Calculated properties

## SrCo(SeO4)2 (space group R-3)
r2SCAN+U shifted to the HSE06 gap results
ordinary refractive index at 589 nm: 1.88
refractive index along the c axis at 589 nm: 1.82

## Nb$_6$C$_5$ (space group No. 151)
DFT-r2SCAN results
remark: metallic, and in good metals electrons carry most of the heat
K/G: 1.47
longitudinal sound velocity: 7.90 km/s
transverse elastic wave velocity v$_t$: 4.72 km/s
mean sound speed: 5.23 km/s
characteristic Debye temperature Θ: 675 K
minimum lattice thermal conductivity κ$_{min}$: 1.8 W/mK

## RuW$_5$V$_6$ (space group No. 71)
DFT-r2SCAN results
ħω_p (intraband, unscreened): 6.44 eV
smallest principal Drude plasma energy ħω_p: 6.29 eV
lowest plasmon energy ħω_pl: 12.19 eV
localised surface plasmon Q factor (−ε$_1$/ε$_2$) for 633 nm light: 0.07
opaque-surface solar absorptance α$_{sol}$: 35 %
visible light transmission (VLT) through a 10 nm film: 16 %

## Ga$_2$RhMg$_8$ (space group No. 12)
DFT-r2SCAN results
elastic modulus c$_{11}$: 96.8 GPa
elastic modulus c$_{12}$: 19.2 GPa
elastic modulus c$_{13}$: 28.9 GPa
elastic modulus c$_{22}$: 110 GPa
elastic modulus c$_{23}$: 38.7 GPa
elastic modulus c$_{33}$: 99.0 GPa

## ZrGa$_5$Y$_3$O$_{14}$ (space group No. 150)
DFT-r2SCAN results
calculated minimum vertical gap between the valence and conduction bands: 4.48 eV

## Al$_{10}$Co$_2$Y (space group No. 63)
DFT-r2SCAN results
V/N: 15.2 A^3/atom

## UCeTl$_2$S$_4$ (space group No. 10)
r2SCAN+rVV10 results
6s-projected electron count per Tl site in the occupied bands: 1.9
thallium 6s band centre (filled states only, valence band top at zero): -5.59 eV
6p-projected electron count per Tl site in the occupied bands: 0.9
5d-projected electron count per Ce site in the occupied bands: 1.7
4f-projected electron count per Ce site in the occupied bands: 1.2
cerium 4f band centre (filled states only, valence band top at zero): -0.45 eV

## BiGe$_4$Te$_5$ (space group No. 71)
r2SCAN+rVV10 results
4p-projected electron count per Ge site in the occupied bands: 2.2
5s-projected electron count per Te site in the occupied bands: 1.8
normalized first moment of the occupied Te 5s projected density of states about E$_F$: -11.89 eV
5p-projected electron count per Te site in the occupied bands: 4.1
normalized first moment of the occupied Te 5p projected density of states about E$_F$: -3.53 eV

## NiCa$_4$ (space group No. 221)
DFT-r2SCAN results
average Ca Bader charge: 0.83 e
average Ni Bader charge: -3.31 e

## KF·2H2O (space group Pmc21)
r2SCAN+rVV10 results
V/N: 11.2 A^3/atom

## Ho$_2$(C$_2$O$_4$)(HPO$_3$)$_2$·4H$_2$O (space group No. 2)
DFT-r2SCAN results
3p-projected electron count per P site in the occupied bands: 1.4
phosphorus 3p band centre (filled states only, valence band top at zero): -4.99 eV
2p-projected electron count per O site in the occupied bands: 4.9
oxygen 2p band centre (filled states only, valence band top at zero): -2.81 eV

## Bi$_2$O$_3$ (space group No. 1)
r2SCAN shifted to the HSE06 gap + spin-orbit coupling results
calculated offset of the absorption onset above the band gap: 0.11 eV
E$_{onset}$ (direct absorption, α = 10/μm): 3.03 eV
α$_{dir}$(589 nm): 0.00 per μm
ideal PCE at 0.5 μm absorber thickness (direct transitions only): 13.2 %

## CoMn$_3$As$_4$ (space group No. 10)
DFT-r2SCAN results
average Mn Bader charge: 0.88 e
average Co Bader charge: 0.29 e
average As Bader charge: -0.73 e

## Nb4AgSnC2 (space group P-6m2)
DFT-r2SCAN results
remark: metallic, and in good metals electrons carry most of the heat
K/G: 2.49
longitudinal sound velocity: 5.56 km/s
transverse elastic wave velocity v$_t$: 2.84 km/s
mean sound speed: 3.19 km/s
characteristic Debye temperature Θ: 380 K
minimum lattice thermal conductivity κ$_{min}$: 1.0 W/mK

## CuIr$_4$La$_2$Si$_3$ (space group No. 115)
DFT-r2SCAN results
reflectivity at 450 nm: 49 %
reflectivity at 550 nm: 54 %
reflectivity at 633 nm: 54 %
reflectivity at 650 nm: 55 %

## Ca2AuGa7 (space group P-4m2)
DFT-r2SCAN results
average Ca Bader charge: 1.41 e
average Au Bader charge: -1.07 e
average Ga Bader charge: -0.25 e

## ScRh4PdGa2 (space group P4/mmm)
DFT-r2SCAN results
average Sc Bader charge: 1.58 e
average Rh Bader charge: -0.59 e
average Pd Bader charge: -0.16 e
average Ga Bader charge: 0.46 e

## Ni$_3$Sc$_2$Si (space group No. 166)
DFT-r2SCAN results
reflectivity at 450 nm: 45 %
reflectivity at 550 nm: 52 %
reflectivity at 633 nm: 56 %
reflectivity at 650 nm: 59 %

## Cu$_3$BiBa$_2$O$_6$ (space group No. 123)
DFT-r2SCAN results
D(E$_F$) with spin-orbit interaction: 0.17 per eV per atom

## Bi$_2$Pd$_8$Sb (space group No. 71)
DFT-r2SCAN results
average Bader volume of Pd: 17.0 Å^3
average Bader volume of Bi: 21.6 Å^3
average Bader volume of Sb: 17.2 Å^3

## Cr$_4$GaMnS$_8$ (space group No. 216)
DFT-r2SCAN results
normalized first moment of the occupied Cr 3d projected density of states about E$_F$: -3.43 eV
3p-projected electron count per S site in the occupied bands: 4.7
normalized first moment of the occupied S 3p projected density of states about E$_F$: -4.61 eV

## RuTi$_2$Sc (space group No. 71)
DFT-r2SCAN results
V/N: 17.2 A^3/atom

## Zr$_6$GeAs$_3$P$_2$ (space group No. 12)
DFT-r2SCAN results
4s-projected electron count per As site in the occupied bands: 1.5
normalized first moment of the occupied As 4s projected density of states about E$_F$: -11.69 eV
4p-projected electron count per As site in the occupied bands: 3.8
normalized first moment of the occupied As 4p projected density of states about E$_F$: -3.69 eV
3p-projected electron count per P site in the occupied bands: 3.8
normalized first moment of the occupied P 3p projected density of states about E$_F$: -4.30 eV

## La2MgGa3Al4 (space group P-4m2)
DFT-r2SCAN results
ρλ along the worst axis: 19.6 ×10⁻¹⁶ Ω m²

## Ni$_2$Hf$_3$Si$_3$ (space group No. 63)
DFT-r2SCAN results
ρλ along the worst axis: 27.1 ×10⁻¹⁶ Ω m²

## type-II clathrate Si
DFT-r2SCAN results
r2SCAN gap without SOC: 1.50 eV
expt.: Si (diamond cubic, Fd-3m): band gap = 1.1 eV

## C9H12Cu2N8O3 (space group P-1)
r2SCAN+rVV10 shifted to the HSE06 gap results
E$_{onset}$ (direct absorption, α = 1/μm): 4.00 eV
calculated offset of the absorption onset above the band gap: 0.06 eV
E$_{onset}$ (direct absorption, α = 10/μm): 4.90 eV
α$_{dir}$(589 nm): 0.00 per μm
ideal PCE at 0.5 μm absorber thickness (direct transitions only): 0.0 %

## Sr3Pd4Bi4 (space group Immm)
r2SCAN+rVV10 results
V/N: 27.1 A^3/atom

## InZnAg$_5$ (space group No. 123)
DFT-r2SCAN results
shear modulus of elasticity: 17.8 GPa
modulus of elasticity: 50.0 GPa
Poisson coefficient: 0.40
crystallographic density D$_x$: 9.26 g cm⁻³
inverse volume compressibility: 86.5 GPa
universal anisotropic index: 1.3

## BiIn$_8$ (space group No. 139)
DFT-r2SCAN results
electronic density of states at the Fermi level N(E$_F$): 0.45 per eV per atom

## TaNbO5 (space group Pnma)
DFT-r2SCAN results
energy above the ground-state hull: 89 meV/atom
E$_{coh}$ per atom: 6.99 eV per atom
crystallographic density D$_x$: 4.70 g cm⁻³
SOC-corrected formation energy: -2.900 eV per atom

## AlAgY (space group No. 44)
DFT-r2SCAN results
elastic modulus c$_{11}$: 152 GPa
elastic modulus c$_{12}$: 45.5 GPa
elastic modulus c$_{13}$: 56.7 GPa
elastic modulus c$_{22}$: 129 GPa
elastic modulus c$_{23}$: 53.7 GPa
elastic modulus c$_{33}$: 136 GPa